{"formula": "V₄SiSnC₂", "sg": "P6̄m2", "xc": "DFT-r2SCAN", "remark": "without LO-TO splitting", "top zone-centre optical mode [cm-1]": 650}
{"formula": "MgMoN₂", "sg": "P6₃/mmc", "xc": "SevenNet-0 (machine-learned potential)", "atomic volume [A^3/atom]": 9.9, "experiment": "volume 9.68 Å³/atom (298 K, diffraction)"}
{"formula": "V₆RhGa", "sg": "Pm3̄", "xc": "PET-OMat-S (machine-learned potential)", "formation energy [eV/atom]": -0.26}
{"formula": "PdSnSe₂", "sg": "R3̄m", "xc": "DFT-PBEsol", "electronic DOS in a window of about ±0.2 eV centered on the Fermi energy [states/eV per atom]": 0.578, "average band velocity magnitude at E_F [10⁵ m/s]": 7.058, "shear modulus (VRH average) [GPa]": 30.09, "isotropic Young's modulus in the Voigt–Reuss–Hill (VRH) scheme [GPa]": 80.68, "C11 [GPa]": 124.4, "C12 [GPa]": 63.85}
{"formula": "BaRuAs", "sg": "P4/nmm", "case": "+2% biaxial strain in the (001) plane", "xc": "DFT-r2SCAN", "electronic DOS in a window of about ±0.2 eV centered on the Fermi energy [states/eV per atom]": 0.603, "strain energy per atom [meV per atom]": 8.995, "mean in-plane stress (negative in compression) [GPa]": 2.453}
{"formula": "MgAg₂PbS₄", "sg": "P4̄2m", "xc": "DFT-PBEsol", "electronic DOS in a window of about ±0.2 eV centered on the Fermi energy [states/eV per atom]": 0.223, "shear modulus (VRH average) [GPa]": 13.41, "isotropic Young's modulus in the Voigt–Reuss–Hill (VRH) scheme [GPa]": 37.36, "C11 [GPa]": 67.60, "C12 [GPa]": 53.06, "C13 [GPa]": 53.44}
{"formula": "LaFBr₂", "sg": "P6₃/mmc", "case": "-1.5% uniaxial strain along [11-20]", "xc": "HSE06+D3", "minimum optical phonon frequency ω_min at the Γ point (imaginary modes negative) [cm-1]": 11.34}
{"formula": "BaFeAsO₆", "sg": "P312", "xc": "DFT-HSE06", "remark": "not the ground state; doubtful", "reciprocal of the direction-averaged inverse hole effective mass [m_0]": 1.996}